Simulation summary

Within r2SCAN+D3(BJ)-ATM, Ti4S5Te3 (P3m1, no. 156) is found to have a volume per atom of 22.5 Å³/atom.

CrFeCoPb intermetallic (F-43m, no. 216) was studied in HSE06 hybrid DFT (remark: doubtful), where its heat of formation equals 0.56 eV/atom.

Within DFT (PBEsol), zinc-blende AlAs (F-43m) (+4.5% shear strain between [001] and [110]) is found to have a calculated bandgap energy of 1.10 eV. Experiment gives unstrained AlAs (zincblende, F-43m) a band gap of 2.15 eV (298 K).

Within mTASK, CsGeSbCl6 (P312, no. 149) is found to have a calculated bandgap energy of 4.37 eV.

indium gallium antimonide (InGaSb2) (Pmc2_1, no. 26) was studied in DFT (PBEsol), where its volume per atom equals 31.5 Å³/atom.

Within r2SCAN meta-GGA, GaAl4P2As3 (I-4m2, no. 119) (-0.75% [110] uniaxial strain) is found to have an a of 3.944 Å, a unit cell dimension c of 28.03 Å, a density of 3.536 g/cc, an average nearest-neighbor distance ⟨d_NN⟩ of 2.414 Å, a shortest Ga nearest-neighbour distance of 2.388 Å and a longest center-to-vertex distance in the Ga coordination polyhedron of 2.388 Å.

Within r2SCAN meta-GGA, magnesium zinc oxide (MgZnO2) (P-4m2, no. 115) (pressure: 4.5 GPa) is found to have a ΔV/V_0 of -2.980 %.

beta-GaSe (P63/mmc) (-0.75% uniaxial strain along [1-100]) was studied in HSE06+D3, where its calculated minimum direct band gap equals 2.020 eV, its strain energy equals 0.566 meV per atom and its σ_uniaxial (tensile > 0) equals -0.758 GPa. When unstrained GaSe (P63/mmc) is measured, the smallest direct gap is 1.97 eV (powder, diffuse reflectance).

Within MS-PBEl, PbSn3Te3Se (Amm2, no. 38) is found to have a heat of formation of -0.30 eV/atom.

InGaAsBi (I2_12_12_1, no. 24) was studied in r2SCAN meta-GGA, where its heat of formation equals -0.18 eV/atom.

Within HSE06+D3(BJ), 1T-VTe2 (P-3m1) is found to have a volume per atom of 23.8 Å³/atom. Experimentally, VTe2 (C2/m) has a volume of 24.47 Å³/atom (diffraction).

WVS3Te (P3m1, no. 156) was studied in SCAN+rVV10, where its heat of formation equals -0.78 eV/atom.

lutetium niobium oxide (LuNbO4) (Cmcm, no. 63) was studied in DFT (PBEsol), where its volume per atom equals 15.4 Å³/atom.

Within WC, AuIn5 intermetallic (P4/mmm, no. 123) is found to have a DOS near E_F (about ±0.2 eV) of 0.475 states/eV per atom.

Within HSE06 hybrid DFT, scandium vanadium nitride (ScV3N4) (Cmmm, no. 65) is found to have a heat of formation of -1.26 eV/atom.

CaY2SnC (P4/mmm) was studied in vdW-DF3-opt2, where its DOS near E_F (about ±0.2 eV) equals 0.130 states/eV per atom.